DFT results

LiBi₂InO₆ [R3, No. 146] was studied in r2SCAN meta-GGA, where its electron density of states mass equals 3.3 m_e, its effective density of conduction states at 300 K equals 1.5e+20 per cm³, its distance to the next conduction band equals 2.73 eV, its hole mass equals 2.7 m_e, its hole density of states mass equals 9.5 m_e and its effective density of valence states at 300 K equals 7.3e+20 per cm³.

Y11Cu4Al9 [Cmmm] was studied in r2SCAN meta-GGA, where its resistivity times mean free path along worst axis equals 51.1 ×10⁻¹⁶ Ω m².

barium selenite (BaSeO₃) [Pnma, No. 62] was studied in r2SCAN meta-GGA, where its electrons per atom (filled shells, Ba 5p) equals 5.9, its band centre from the valence band top (filled shells, Ba 5p) equals -10.40 eV, its electrons per atom (filled shells, Se 4p) equals 2.2, its band centre from the valence band top (filled shells, Se 4p) equals -4.59 eV, its electrons per atom (filled shells, O 2p) equals 5.0 and its band centre from the valence band top (filled shells, O 2p) equals -2.22 eV.

In experiments on C12H14BiBr5N2 (P21/c), the volume is 14.25 Å³/atom (293 K, diffraction). C₁₂H₁₄BiBr₅N₂ [P2₁/c, No. 14] was studied in r²SCAN+rVV10, where its volume equals 13.8 Å³/atom.

Sr₅As₂OSe [Cmc2₁, No. 36] was studied in HSE06 hybrid DFT, where its calculated band gap equals 1.62 eV.

Within r2SCAN meta-GGA, MoNi9In2 [P4/mmm] is found to have a net magnetic moment of 0.00 μB/atom.

Y₅CuZn₄ [P4/mmm, No. 123] was studied in r2SCAN meta-GGA, where its mean Bader basin volume (Y) equals 17.4 Å³, its mean Bader basin volume (Cu) equals 26.2 Å³ and its mean Bader basin volume (Zn) equals 27.4 Å³.

Ba₂MgFe₂B₂P₄O₁₈ [P1, No. 1] was studied in r²SCAN+U, where its electrons per atom (filled shells, Ba 5p) equals 5.9, its band centre from the valence band top (filled shells, Ba 5p) equals -12.45 eV, its electrons per atom (filled shells, Fe 3d) equals 6.2, its band centre from the valence band top (filled shells, Fe 3d) equals -3.50 eV, its electrons per atom (filled shells, B 2p) equals 1.1 and its band centre from the valence band top (filled shells, B 2p) equals -7.15 eV.

Within r2SCAN meta-GGA, Zr₅Fe [C2/m, No. 12] is found to have a shear modulus of 39.4 GPa, a Young's modulus of 104 GPa, a Poisson ratio of 0.32, a density of 6.72 g/cm³, a hydrostatic bulk modulus of 96.2 GPa and a universal anisotropy index of 0.69.

KSnVTe4 [Pm] was studied in r²SCAN+rVV10, where its formation energy equals -0.55 eV/atom.

Within r2SCAN meta-GGA, Cr3AsN [I4/mcm] is found to have a resistivity times mean free path along worst axis of 13.8 ×10⁻¹⁶ Ω m² and a spin polarisation of current of 3 %.

Within r²SCAN+rVV10 shifted to the HSE06 gap, gold monosulfide (AuS) [C2/m, No. 12] is found to have a calculated onset above band gap of 1.33 eV, an onset of direct absorption at 10 per μm of 2.20 eV, a direct absorption at 589 nm of 5.6 per μm and an efficiency of an ideal solar cell 0.5 μm thick by direct absorption of 4.5 %.

Cs2TlBi [P21/m] was studied in r²SCAN+rVV10, where its distance to the next valence band equals 0.04 eV.

Within r2SCAN meta-GGA, SrMgPtZn2 [Imm2] is found to have an elastic constant (C11) of 77.9 GPa, an elastic constant (C12) of 41.1 GPa, an elastic constant (C13) of 49.6 GPa, an elastic constant (C22) of 80.5 GPa, an elastic constant (C23) of 49.3 GPa and an elastic constant (C33) of 90.9 GPa.

NaCrTiO4 [Imma] was studied in r²SCAN+U, where its nearest neighbours (Ti–O) equals 1.96 Å, its nearest neighbours (Cr–O) equals 2.01 Å and its nearest neighbours (Na–O) equals 2.14 Å.

TiZnGa [P6̄m2, No. 187] was studied in r2SCAN meta-GGA, where its volume equals 15.1 Å³/atom.

AgIn₁₂Ga₆ [R3̄, No. 148] was studied in r2SCAN meta-GGA, where its resistivity times mean free path along worst axis equals 17.2 ×10⁻¹⁶ Ω m².

Within r2SCAN meta-GGA, LaCuAl [C2/m] is found to have a states at the Fermi level of 0.67 per eV per atom.

Within r2SCAN meta-GGA, Pd₂MnSn [Fm3̄m, No. 225] is found to have a permittivity at 633 nm (ε1) of -4.1 and a permittivity at 633 nm (ε2) of 7.5.

Within r2SCAN meta-GGA, BaPa₂O₆ [P3̄m1, No. 164] is found to have an electrons per atom (filled shells, O 2p) of 4.7 and a band centre from the valence band top (filled shells, O 2p) of -1.70 eV.

Within r²SCAN+U, CsFeCr₂O₈ [P3̄, No. 147] is found to have a mean Bader basin volume (Cs) of 34.4 Å³, a mean Bader basin volume (Fe) of 7.4 Å³, a mean Bader basin volume (Cr) of 7.4 Å³ and a mean Bader basin volume (O) of 16.8 Å³.

Within r²SCAN+rVV10, K₃Ga₂As₂ [Immm, No. 71] is found to have a plasma frequency of 1.64 eV, a rms Fermi velocity of 3.36 ×10⁵ m/s, a resistivity times mean free path of 65.9 ×10⁻¹⁶ Ω m², a lowest plasma frequency of 0.28 eV, a highest plasma frequency of 2.14 eV and a resistivity times mean free path along best axis of 42.1 ×10⁻¹⁶ Ω m².

Within r2SCAN meta-GGA, CuCrTiSe₄ [Imma, No. 74] is found to have an electrons per atom (filled shells, Cu 3d) of 9.7, a band centre from the Fermi level (filled shells, Cu 3d) of -2.33 eV, an electrons per atom (filled shells, Cr 3d) of 4.7, a band centre from the Fermi level (filled shells, Cr 3d) of -2.55 eV, an electrons per atom (filled shells, Ti 3d) of 2.6 and a band centre from the Fermi level (filled shells, Ti 3d) of -3.08 eV.

Within r²SCAN+rVV10, Cm₂CCl₂ [P3̄m1, No. 164] is found to have a calculated band gap of 0.00 eV.

Within r2SCAN meta-GGA, Sr₅Pt₂Ga₅ [C2/m, No. 12] is found to have a states at the Fermi level per eV per atom of its element (Sr 4d) of 0.62, a states at the Fermi level per eV per atom of its element (Pt 5d) of 0.31, a states at the Fermi level per eV per atom of its element (Ga 4s) of 0.043 and a states at the Fermi level per eV per atom of its element (Ga 4p) of 1.18.

YSc₂Pd₄Ga [R3̄m, No. 166] was studied in r2SCAN meta-GGA, where its bulk modulus equals 97 GPa.

Within r2SCAN meta-GGA, iridium-193 Mössbauer spectra of HfZrIr₂ [Cmcm, No. 63] is found to have a mean isomer shift against Ir metal of 1.69 mm/s.

Within r2SCAN meta-GGA, Ba₂Ag₅In₅ [Pmmm, No. 47] is found to have a volume of 25.5 Å³/atom.

Within r2SCAN meta-GGA, Li₃Mg₂NbO₆ [Fddd, No. 70] is found to have an energy above hull of 0.0 meV/atom, a cohesive energy of 5.38 eV/atom and a density of 3.87 g/cm³.

Hf₂Cr₃Si [R3̄m, No. 166] was studied in r2SCAN meta-GGA, where its plasma frequency equals 2.60 eV, its rms Fermi velocity equals 2.16 ×10⁵ m/s, its resistivity times mean free path equals 17.7 ×10⁻¹⁶ Ω m², its lowest plasma frequency equals 2.54 eV, its highest plasma frequency equals 2.63 eV and its resistivity times mean free path along best axis equals 16.8 ×10⁻¹⁶ Ω m².

Within r²SCAN+rVV10, C₁₁H₁₂ClNO₄S [P1̄, No. 2] is found to have a formation energy of -0.24 eV/atom.

Within r2SCAN meta-GGA, Li₃CuP₃ [C2/m, No. 12] is found to have an absorption of a small sphere in water (400 to 700 nm) of 8.4 μm²/μm³ and an absorption of a small sphere in water (700 to 1350 nm) of 13 μm²/μm³.